rhombohedral SbI3 [R-3] by PBE0 → theoretical lowest direct bandgap 3.74 eV [expt.: band gap = 2.2 eV]
hexagonal cesium arsenide [P6_3cm] by r2SCAN+D4 → lattice constant a 10.797 angstrom, unit-cell edge length c 11.210 angstrom [expt.: a = 10.783, c = 11.147 Å (293 K, diffraction)]
MnGeO3 [Pbca] by r2SCAN+rVV10 → cohesive energy (Ec) 5.14 eV per atom
rhombohedral chromium(III) fluoride [R-3c] by DFT-PBE → volume 12.6 Å³ per atom
rocksalt sodium bromide [Fm-3m] by r2SCAN+rVV10 → lattice constant a 5.897 angstrom [expt.: a = 5.96 Å (rock-salt (B1), 298 K)]
chalcopyrite copper aluminum disulfide [I-42d] by optB88-vdW → isotropic modulus of rigidity 34.8 GPa, tensile modulus (isotropic) 91.3 GPa, ν_iso 0.314, elastic constant C11 109 GPa, elastic constant C12 65.2 GPa, elastic constant C13 68.5 GPa
chromium germanium carbide MAX phase by r2SCAN+rVV10 → cohesive energy (Ec) 4.88 eV per atom
trigonal Mg4Nb2O9 [P-3c1] by HSE06+D3 → volume 10.4 Å³ per atom [expt.: volume = 10.79 Å³/atom (diffraction)]